DFT results

Q: What does GW (G0W0 from PBE) give for ordered In₀.₅Al₀.₅Sb₀.₅As₀.₅ (Pmm2, No. 25)?
A: The computed E_g (direct) is 0.672 eV.

Task: estimate the HSE06 result for BeZnSe₂ (Cm, No. 8) ([010] axis strained uniaxially by -0.8%).
Answer: computed E_g (direct) 3.436 eV, strain energy 0.452 meV per atom and stress along the uniaxial loading direction (positive for tension) -0.845 GPa

Q: What does HSE06 give for AgScSe2 (P42/m)?
A: The computed E_g (direct) is 3.388 eV, the G_Hill is 3.34 GPa, the modulus of elasticity (Hill average) is 8.72 GPa, the elastic tensor component C11 is 12.07 GPa, the elastic tensor component C12 is 2.38 GPa and the elastic tensor component C13 is 0.58 GPa.

Task: estimate the PBEsol result for Sr₄TiGeO₈ (Cmmm, No. 65) (same cell size and shape as Sr₄SiGeO₈).
Answer: computed E_g (direct) 3.188 eV

Q: What does GW (G0W0 from r²SCAN) give for Cd₅ZnSSe₅ (P3m1, No. 156) (-2% equibiaxial strain in (0001))?
A: The computed E_g (direct) is 1.519 eV.

Task: estimate the r²SCAN0 result for guanajuatite (bismuth triselenide) ([010] axis strained uniaxially by -1.5%).
Answer: computed E_g (direct) 2.392 eV
Measurements on unstrained Bi2Se3 (R-3m) find a band gap of 0.3 eV (298 K).

Task: estimate the HSE06+D3(BJ) result for C₆H₁₀S₆ (C2, No. 5) (at 6 GPa).
Answer: computed E_g (direct) 2.658 eV

Task: estimate the GW (G0W0 from r²SCAN) result for cadmium(II) iodide (R3̄m, No. 166).
Answer: computed E_g (direct) 3.764 eV
In experiments on CdI2 (P63mc), the smallest direct gap is 3.8 eV (at an unstated temperature, by optical reflectivity, on a single crystal).